First-principles data

Nd2O3 (space group P-3m1) by DFT (r2SCAN) => mean atomic volume 15.5 A^3/atom; vs measured: Nd2O3 (P321): volume = 15.35 Å³/atom (diffraction)
Ti₄As₂O₁₁ (space group #15) by DFT (r2SCAN) => B_0 102 GPa
Co(SCN)₂ (space group #12) by r2SCAN+U+rVV10 => magnetization M 0.00 μ_B/atom
niobium nitride Nb₃N (space group #62), Oᵢ by DFT (r2SCAN) => E_b of one added O atom 3.07 eV, relaxation volume Ω_rel of an interstitial oxygen atom 7.8 Å3, M_tot(host cell + one O atom) − M_tot(host cell) 0.00 μ_B
MnFe4 (space group Fmmm), (110) surface by DFT (r2SCAN) => work function 4.02 eV
intermetallic Au₂CdSn (space group #11) by DFT (r2SCAN) => mean atomic volume 21.2 A^3/atom
Na₄CuTeO₆ (space group #15) by DFT (r2SCAN) => shear modulus G 47 GPa, Young's modulus E 114 GPa
face-centered cubic Co, Cᵢ by DFT (r2SCAN) => E_b of one added C atom -1.75 eV, relaxation volume Ω_rel of an interstitial carbon atom 4.0 Å3, M_tot(host cell + one C atom) − M_tot(host cell) -2.34 μ_B
ScRuIn (space group P-62m) by DFT (r2SCAN) => magnetization M 0.00 μ_B/atom
silver magnesium gallium telluride AgMgGaTe₃ (space group #20) by hybrid DFT (HSE06) => magnetization M 0.00 μ_B/atom
VSe2I2 (space group C2/m), (22-1) surface by r2SCAN+rVV10 => specific surface energy 0.22 J/m^2
Rb₂GeTe₅ (space group #140) by hybrid DFT (HSE06) => computed E_g^dir 0.76 eV, computed band gap with SOC 0.70 eV